Computed values

[HSE06] rhombohedral YNi2TaO6 (R3), in the ScNi2TaO6 lattice: mean distance to the nearest neighbour = 1.976 Å, mean distance from the Y site to its 6 nearest neighbours = 2.237 Å
[r2SCAN] orthorhombic BaLa2O4 (Cmcm), uniaxial [100] strain of -0.75% (remark: doubtful): hole mass (harmonic mean over directions) = 1.759 m_e
[PBEsol+D3] cubic lanthanum aluminium oxide (Pm-3m): median energy of the optical transitions = 8.757 eV
[PBEsol] cubic IrPd3 (Pm-3m) (remark: doubtful): density of states within about 0.2 eV of the Fermi level = 1.387 states/eV per atom, mean Fermi velocity = 3.227 10⁵ m/s
[WC] tetragonal ScPt2Cd (P4/mmm): density of states within about 0.2 eV of the Fermi level = 0.288 states/eV per atom, mean Fermi velocity = 7.561 10⁵ m/s
[BEEF-vdW] trigonal CaMnWO6 (P312): energy of formation = -2.3 eV/atom
[r2SCAN] rhombohedral Sc3Ti5N8 (R-3m), uniaxial [1-100] strain of -2%: lattice constant a = 6.031 Å, lattice constant c = 15.11 Å, density = 5.030 g/cm³, mean distance to the nearest neighbour = 2.125 Å, shortest distance from Sc to its first shell of neighbours = 2.183 Å, longest distance from Sc to its first shell of neighbours = 2.208 Å
[HSE06] orthorhombic BaCaMg4Sb4 (Cmmm): density = 4.304 g/cm³, mean distance to the nearest neighbour = 3.030 Å, lattice constant a = 6.348 Å, lattice constant b = 14.62 Å, lattice constant c = 6.333 Å, mean distance from the Sb site to its 4 nearest neighbours = 2.869 Å
[MACE-MPA-0 (machine-learned potential)] monoclinic Co2CuPtRu2Si6 (Pm) (remark: doubtful: it relaxed to a cell whose proportions differ from the given one's by over 8%): bulk modulus = 135 GPa
[HSEsol] La4RhZn3 (Pmm2): theoretical band gap = 0.0 eV
[RPA@r2SCAN] LiTaRuSi (F-43m) (remark: doubtful: it includes the strain energy of another functional's geometry): energy of formation = -0.5 eV/atom
[PBEsol] tetragonal Co6InSb (P4/mmm): volume = 12 Å³/atom
[HSE06] CsKGe2H6 (Pm): elastic Debye temperature = 174.3 K
[LDA] monoclinic C7H4F2Se (P21/m), at 0.5 GPa: mean electron mass = 1.48 m_e
[r2SCAN] Zn2CuGaSe4 (Amm2): reflectance at 589 nm = 23.80 %, refractive index at 589 nm = 2.822, extinction coefficient at 589 nm = 0.454, refractive index at 193 nm = 2.325, extinction coefficient at 193 nm = 2.283
[rVV10] monoclinic C20H14S2 (P21/c), at 4 GPa: volume = 8 Å³/atom; vs expt.: C20H14S2 (P21/c) at ambient pressure: volume = 10.11 Å³/atom (93 K, diffraction)
[DD-RSH-CAM] trigonal BaHfAs2O8 (P-3m1), in the BaHfP2O8 lattice: theoretical smallest direct gap = 8.383 eV, median energy of the optical transitions = 14.43 eV
[HSE06] Ba3CaO4 (Cmmm): mean electron mass = 0.52 m_e
[TASK] cubic C4H12Br4FeAs (F-43m): largest spin moment on one atom = 3.993 μB
[PBEsol] Zn3Se2Te (I-4m2), +1% uniaxial strain along [100]: hole mass (harmonic mean over directions) = 0.200 m_e, median energy of the optical transitions = 4.847 eV, energy relative to the unstrained cell = 0.492 meV/atom, uniaxial stress, positive in tension = 0.725 GPa
[r2SCAN] Cd3Hg2Zn3S8 (P3m1), -0.5% uniaxial strain along [0001]: mean transverse strain = 0.167 %
[LDA] monoclinic C6Cl4BrNO (P21): volume = 15 Å³/atom
[PBEsol] rhombohedral NaSn2As2 (R-3m), ε = +1.5% along [1-100], all other strain components zero: mean distance to the nearest neighbour = 2.773 Å, shortest distance from Sn to its first shell of neighbours = 2.694 Å, longest distance from Sn to its first shell of neighbours = 2.700 Å
[MACE-MPA-0 (machine-learned potential)] tetragonal Pd2NiPtGe2 (P-4m2): energy of formation = -0.5 eV/atom
[MS-B86bl] monoclinic Al5NAs2Sb2 (Cm), at 1 GPa: theoretical band gap = 0.0 eV
[AK13] Pb3ZnS2Te2 (P3m1): mean electronic relative permittivity = 6.401, long-wavelength refractive index (mean over directions) = 2.530, birefringence (extraordinary less ordinary index) = 0.085
[SevenNet-l3i5 (machine-learned potential)] tetragonal MoTlOF2 (P4/mmm): bulk modulus = 112 GPa
[r2SCAN-L] tetragonal Hf2Ti2BiSb (I4mm): volume = 21 Å³/atom
[MACE-MPA-0 (machine-learned potential)] trigonal PbMg2S3 (P3m1): lowest optical phonon at the zone centre (negative if imaginary) = 25.27 cm⁻¹
[mBEEF] trigonal dibismuth tritelluride (P-3m1), biaxially strained by -1% in the (0001) plane: theoretical smallest direct gap = 0.852 eV; vs expt.: unstrained Bi2Te3 (R-3m): smallest direct gap = 0.18 eV
[PET-OMat-S (machine-learned potential)] cubic PuCd3 (Pm-3m) (remark: not the ground state): shear modulus (Hill average) = 11.48 GPa, Young's modulus (Hill average) = 31.30 GPa, highest zone-centre vibration of the computed cell = 105.3 cm⁻¹, Poisson's ratio (Hill average) = 0.363
[SevenNet-l3i5 (machine-learned potential)] tetragonal HfZrSi2 (P4/mmm), uniaxial [100] strain of +1% (remark: without LO-TO splitting): top optical phonon = 373 cm-1